compound, symmetry, method, result, experiment
rock-salt EuS, Fm-3m, r2SCAN+D3, bulk modulus 57 GPa, bulk modulus 61 GPa (298 K)
wolframite-type manganese molybdate, -, PBE+U, spin moment of Mn 4.17 μB, -
rock salt strontium telluride, -, "r2SCAN+rVV10, corrected for spin-orbit coupling", formation energy -2.03 eV/atom, -
cubic SrTiO3, Pm-3m, optB88-vdW, isotropic shear modulus 115 GPa; isotropic Young's modulus 284 GPa; isotropic Poisson's ratio 0.236; elastic constant C11 333 GPa; elastic constant C12 102 GPa; elastic constant C13 102 GPa, "shear modulus 116.78 GPa (perovskite, cubic, 298 K, Hill average of single-crystal constants, ultrasonic pulse), Young's modulus 267 GPa, Poisson's ratio 0.23, C11 311.6 GPa (cubic perovskite, single crystal, 295 K, resonant ultrasound spectroscopy), C12 102 GPa (single crystal)"
sodalite-type Ca₄Al₆WO₁₆, I4̄3m, LDA, calculated band gap 3.93 eV, -
CoPS₃ (cobalt phosphorus trisulfide), C2/m, optB88-vdW, volume 17.9 Å³/atom, -
PbCu₂O₂, C2/c, r²SCAN, lattice constant a 8.130 Å; lattice constant b 8.335 Å; lattice constant c 6.022 Å; cell angle β 132.56 degrees, "a = 8.223, b = 8.289, c = 6.015 Å (diffraction, on the paper's own axes)"
YNiSb, F-43m, MS2, volume 20.8 Å³/atom, volume 20.96 Å³/atom (diffraction)